Computed values

antimony pentoxide (Sb2O5) in Fdd2, orthorhombic, +2% isotropic strain within the (001) plane
functional: r2SCAN
static k value: 9.2
expt.: Sb2O5 (phase not stated): static permittivity 20 (anodic passive film on the metal)

NaY2AgSe4 in P2/m, monoclinic, uniaxial strain ∥ [010]: -3%
functional: SevenNet-l3i5 (machine-learned potential)
remark: without LO-TO splitting
highest phonon wavenumber at q = 0 (without LO–TO splitting): 215 cm⁻¹

chalcopyrite copper gallium diselenide
functional: PET-OMat-S+D3(BJ) (machine-learned potential)
volume: 21.7 Å^3/atom
expt.: volume 21.76 Å³/atom (293 K, diffraction)

Li2PdO3 in C2/m, monoclinic
functional: PBEsol
ΔHf: -1.37 eV per atom

Ag7Pt in Fm-3m
functional: PBEsol
frequency of the lowest Γ-point optical mode (negative values denote imaginary frequencies): 80.12 cm⁻¹
electron-phonon interaction constant lambda: 0.089
mean free path of electrons at room temperature: 57.71 nm

white tin (tin)
functional: optB88-vdW
frequency of the lowest Γ-point optical mode (negative values denote imaginary frequencies): 43.84 cm⁻¹

Cd2Zn3SSe4 in R3m, rhombohedral, -1.5% isotropic strain within the (11-20) plane
functional: PBEsol
E(ε) − E(0): 3.504 meV atom⁻¹
mean in-plane stress σ∥ (positive = tensile): -1.565 GPa

Zn2STe in R3m, rhombohedral, strained +1.8% in shear between [0001] and [1-100]
functional: HSE06
remark: without LO-TO splitting
highest phonon wavenumber at q = 0 (without LO–TO splitting): 324 cm⁻¹

CdAt2 in I-42d, tetragonal
functional: rev-vdW-DF2
bulk modulus B: 11 GPa

BaSrTa4O12 in P2/m, monoclinic
functional: HISS
volume: 13.5 Å^3/atom

Mg3Zn3S2Se4 in Cm, monoclinic, uniaxial strain ∥ [010]: -1%
functional: HSE06
calculated minimum vertical band gap: 2.979 eV
E(ε) − E(0): 0.492 meV atom⁻¹
uniaxial stress (+ tensile, − compressive): -0.669 GPa

BaSrFe2Rh2P4 in C222
functional: rev-vdW-DF2
volume: 18.1 Å^3/atom